* NbHf2CN2 (P3m1, No. 156): GGA-PBEsol C33 475.5 GPa, C44 216.9 GPa, ħω_p (directional average) 6.659 eV, ω_p (basal plane) 7.001 eV, bare c-axis plasma frequency ω_p,c 5.915 eV, mean ρ_0 × λ over crystal directions 9.030 10⁻¹⁶ Ω m²
* Ru2GeHf (P4/mmm, No. 123): GGA-PBE C33 361.8 GPa, C44 40.60 GPa, ν_H 0.346, speed of sound (longitudinal, polycrystalline) 4.929 km/s, S-wave velocity of the polycrystalline material 2.392 km/s, θ_D from elastic constants 320.2 K
* delafossite CuAlO2 (R-3m): GGA-PBEsol C33 585.7 GPa, C44 39.01 GPa, ν_H 0.304, speed of sound (longitudinal, polycrystalline) 7.583 km/s, S-wave velocity of the polycrystalline material 4.025 km/s, θ_D from elastic constants 623.4 K
* AlN, at 20 GPa: GGA-PBEsol C33 398.4 GPa, C44 116.0 GPa, ν_H 0.313, speed of sound (longitudinal, polycrystalline) 11.06 km/s, S-wave velocity of the polycrystalline material 5.769 km/s, θ_D from elastic constants 903.8 K [measured: AlN (P63mc) at ambient pressure: C44 118 GPa, Poisson's ratio 0.237 (isotropic average of measured elastic constants), longitudinal speed of sound 10.5 km/s (ceramic), transverse speed of sound 6.27 km/s (ceramic, hot pressed, 1% porosity); AlN (wurtzite, P63mc) at ambient pressure: C33 390 GPa (300 K), Debye temperature 1150 K]
* Mg2BaSb2 (P-3m1, No. 164): GGA-PBEsol C33 68.16 GPa, C44 29.03 GPa, ν_H 0.232, speed of sound (longitudinal, polycrystalline) 4.052 km/s, S-wave velocity of the polycrystalline material 2.393 km/s, θ_D from elastic constants 249.5 K
* HfMoVC2 (R3m): GGA-PBEsol C33 454.2 GPa, C44 118.9 GPa, ħω_p (directional average) 3.854 eV, ω_p (basal plane) 3.922 eV, bare c-axis plasma frequency ω_p,c 3.713 eV, mean ρ_0 × λ over crystal directions 16.86 10⁻¹⁶ Ω m²
* TlKO2 (R-3m, No. 166): GGA-PBEsol C33 127.0 GPa, C44 32.14 GPa, ν_H 0.321, speed of sound (longitudinal, polycrystalline) 4.164 km/s, S-wave velocity of the polycrystalline material 2.139 km/s, θ_D from elastic constants 285.9 K
* GaBP2 (P3m1, No. 156): GGA-PBEsol C33 310.9 GPa, C44 66.25 GPa, ν_H 0.207, empirically predicted hardness H_V 12.33 GPa, speed of sound (longitudinal, polycrystalline) 7.620 km/s, S-wave velocity of the polycrystalline material 4.633 km/s
* AlGa2BN4 (P-42m, No. 111), +1.5% biaxial strain in the (001) plane: GGA-PBEsol C33 300.1 GPa, C44 184.7 GPa, strain energy per atom 4.261 meV atom⁻¹, mean in-plane normal stress in the tension-positive convention 4.978 GPa, ν_H 0.234, speed of sound (longitudinal, polycrystalline) 8.916 km/s
* ZnO, -1% biaxial strain in the (0001) plane: GGA-PBEsol C33 236.1 GPa, C44 33.38 GPa, strain energy per atom 2.073 meV atom⁻¹, mean in-plane normal stress in the tension-positive convention -2.126 GPa, ν_H 0.384, speed of sound (longitudinal, polycrystalline) 5.946 km/s [measured: unstrained ZnO (P63mc): C33 210.9 GPa (single crystal), longitudinal speed of sound 6.35 km/s; unstrained ZnO (hexagonal, P63mc): Poisson's ratio 0.358 (polycrystal, 293 K); unstrained ZnO (zincite, P63mc): C44 44.1 GPa (single crystal, 298 K)]
* Hf2TaC3 (P-3m1): GGA-PBEsol C33 540.0 GPa, C44 233.7 GPa, ν_H 0.200, speed of sound (longitudinal, polycrystalline) 6.496 km/s, S-wave velocity of the polycrystalline material 3.979 km/s, θ_D from elastic constants 575.3 K
* AlB2-type TiB2 (P6/mmm), at 2.5 GPa: GGA-PBEsol C33 488.4 GPa, C44 284.3 GPa, ν_H 0.123, speed of sound (longitudinal, polycrystalline) 11.79 km/s, S-wave velocity of the polycrystalline material 7.733 km/s, θ_D from elastic constants 1245 K [measured: TiB2 (P6/mmm) at ambient pressure: C33 432 GPa (single crystal, dynamic resonance), Poisson's ratio 0.11 (ceramic, hot pressed), longitudinal speed of sound 10930 m/s (ceramic, about 1% porous, ultrasonic), transverse speed of sound 7.53 km/s (polycrystal, 293 K, evaluation of measured elastic moduli), Debye temperature 807 K (calorimetric, low-temperature heat capacity); TiB2 (hexagonal, P6/mmm) at ambient pressure: C44 250 GPa (single crystal, 298 K)]
* RhO2 (P42/mnm, No. 136): GGA-PBEsol C33 568.4 GPa, C44 116.4 GPa, ν_H 0.334
* ordered CdSe0.5Te0.5 (R3m, No. 160): GGA-PBEsol C33 74.01 GPa, C44 12.49 GPa, ν_H 0.357, speed of sound (longitudinal, polycrystalline) 3.374 km/s, S-wave velocity of the polycrystalline material 1.592 km/s, θ_D from elastic constants 169.5 K
* ordered Ga0.5Al0.5N (P3m1, No. 156): GGA-PBEsol C33 380.7 GPa, C44 97.25 GPa, ν_H 0.259, empirically predicted hardness H_V 16.98 GPa, speed of sound (longitudinal, polycrystalline) 8.539 km/s, S-wave velocity of the polycrystalline material 4.871 km/s
* Ta2VWC2 (P3m1): r²SCAN C33 501.1 GPa, C44 115.2 GPa, ν_H 0.280, speed of sound (longitudinal, polycrystalline) 5.831 km/s, S-wave velocity of the polycrystalline material 3.224 km/s, θ_D from elastic constants 458.1 K